Compound; Space group; Case; Functional; Cell volume per atom [A^3/atom]; experiment
BaCaTi2O6; P4/mmm; -; PET-MAD-S 1.6+D3(BJ) (machine-learned potential); 12; -
BaH2; Fm-3m, #225; -; r²SCAN; 21; BaH2 (Pnma): volume 18.54 Å³/atom (diffraction)
simple cubic Si; -; -; GGA-PBE; 16; Si (Fd-3m): volume 20.02 Å³/atom (diffraction)
ordered Zr0.25Ti0.75O2; C2/m, #12; biaxially strained by -2% in the (001) plane; PET-MAD-S 1.6 (machine-learned potential); 11; -
Ti2Mo2CN; I-4m2; at 3 GPa; PET-OMat-S (machine-learned potential); 13; -
ordered Sn0.3Si0.7; R3m, #160; biaxially strained by -1.6% in the (0001) plane; DFT-LDA; 23; -
SiSn; Imm2; +2% uniaxial strain along [100]; GGA-PBEsol; 27; -
PbSeSn2Te2; P3m1, #156; -; r²SCAN; 31; -
ordered CdSe0.25Te0.75; Pm, #6; -; SevenNet-l3i5 (machine-learned potential); 35; -
Cu2Sb-type Mn2Sb; -; -; SevenNet-l3i5 (machine-learned potential); 17; volume 18.17 Å³/atom (diffraction)
AsGaIn2P2; P3m1, #156; biaxially strained by +3% in the (10-10) plane; PET-OMAD-S (machine-learned potential); 25; -
Pd; Im-3m; -; EAM (force field); 15; Pd (Fm-3m): volume 14.71 Å³/atom (diffraction)
ordered PbS0.2Te0.8; I4/mmm, #139; at p = 4.5 GPa; GGA-PBEsol; 29; -
Mo2S3Se5W2; P3m1, #156; -; PBE+D3(BJ); 19; -
B20 CoGe; -; -; GGA-PBE; 12; -
beta-F2Sn; P2_12_12_1, #19; -; GGA-PBE; 19; volume 18.11 Å³/atom (diffraction)